Simulation summary

We ran BEEF-vdW on In4S2SeTe3 (space group Imm2) and found that its average volume per atom is 28.3 A^3/atom.

When RhTa (space group Pmma) is calculated with PET-OMAD-S (machine-learned potential), the G_Hill is 76.54 GPa, the VRH Young's modulus is 207.4 GPa, the Poisson's ratio from the Hill-averaged bulk and shear moduli is 0.355, the aggregate compressional wave velocity V_P is 4.714 km s⁻¹, the isotropic aggregate V_S is 2.235 km s⁻¹ and the Debye temperature (elastic) is 301.0 K.

When Sc6CoNi (space group Fmmm) is calculated with PBEsol, the a is 6.301 Å, the unit-cell edge length b is 6.302 Å, the lattice constant c is 15.67 Å, the density ρ is 4.136 g cm⁻³ and the mean nearest-neighbor separation is 2.798 Å.

We ran MEAM (force field) on Fe5Cr3 (space group Cmmm) ((001) biaxial strain, ε = -1%) and found that its strain-induced change in total energy is 0.985 meV/atom and its mean in-plane stress σ_∥ (positive = tensile) is -1.399 GPa.

When Pt6NiCo (space group I4/mmm) is calculated with PBEsol+DMFT, the theoretical band gap is 0.00 eV.

We ran HSE06+D3 on C8H18N2Te4 (space group C2/m) and found that its theoretical band gap is 1.31 eV.

When PbHgSe2 (space group P3m1) is calculated with PET-OMAD-S (machine-learned potential), the incompressibility is 44 GPa.

We ran sX-LDA on Sr2Ti2O5 (space group Pmmm) and found that its theoretical band gap is 0.00 eV.

We ran PBEsol on LuNiPb (space group P63mc) (at 2 GPa) and found that its density of states within about 0.2 eV of the Fermi energy is 0.675 states/eV per atom.

When Ir2CoMoZr2Si3 (space group Amm2) is calculated with PBEsol, the magnetization M is 0.04 μB/atom.

When Co6Hf4Mg3Ca (space group Pm) is calculated with HSE06, the average volume per atom is 16.3 A^3/atom.

We ran MACE-MPA-0 (machine-learned potential) on K5PdAgO2 (space group P4/mmm) (-1% uniaxial strain along [001]) and found that its average volume per atom is 30.2 A^3/atom.

We ran PBEsol on double perovskite CoFeLa2O6 (space group R-3) and found that its largest local magnetic moment (spin contribution) is 3.356 μ_B.

We ran PET-OMAD-S (machine-learned potential) on CdGeP2 chalcopyrite (I-4 site ordering) and found that its E − E(I-42d ordering) is 0.000 meV/atom.

We ran SOGGA on HgK2SiTe4 (space group P42/mcm) (ordering with P-42m symmetry, 0% of pairs unlike) and found that its formation energy per atom is -0.44 eV per atom.

When Pd3Si (space group Pm-3m) is calculated with SCAN, the formation energy per atom is -0.44 eV per atom. As measured, Pd3Si (Pnma) has a formation enthalpy of -253 kJ/mol, or -0.655 eV/atom (298 K).

When NpSi2 (space group C2/c) (+4.5% biaxial strain in the (001) plane) is calculated with HSE06, the density of states within about 0.4 eV of the Fermi energy is 0.479 states/eV per atom.

We ran LDA on Ga4Mn (space group Im-3m) (remark: not the ground state) and found that its density of states within about 0.2 eV of the Fermi energy is 0.602 states/eV per atom, its spin polarization around the Fermi energy is 16.02 % and its largest local magnetic moment (spin contribution) is 0.223 μ_B. In the lab, it shows an ordered moment of 0.8 μB (for Mn, at 1.5 K, by neutron powder diffraction, on a polycrystal).

We ran HSE06 on Fe9Al2Ga (space group P-3m1) and found that its density of states within about 0.4 eV of the Fermi energy is 0.456 states/eV per atom, its spin polarization around the Fermi energy is -42.86 % and its largest local magnetic moment (spin contribution) is 3.034 μ_B.

When CoNi3 (space group Pmmn) is calculated with EAM (force field) (remark: without LO-TO splitting), the ω_max(Γ) is 312 cm⁻¹.

When Pd4RuTa (space group F-43m) is calculated with LAK, the density of states within about 0.2 eV of the Fermi energy is 0.564 states/eV per atom, the spin polarization around the Fermi energy is -11.63 % and the largest local magnetic moment (spin contribution) is 1.868 μ_B.

When TaNO2F6 (space group C2/m) is calculated with DD-RSH-CAM, the theoretical band gap is 10.32 eV.

When BiPd12Y2As (space group I4/mmm) is calculated with MS-PBEl (remark: doubtful: it includes the strain energy of another functional's geometry), the formation energy per atom is -0.52 eV per atom.

When LuI3O9 (space group P21/c) is calculated with r2SCAN, the average volume per atom is 15.2 A^3/atom.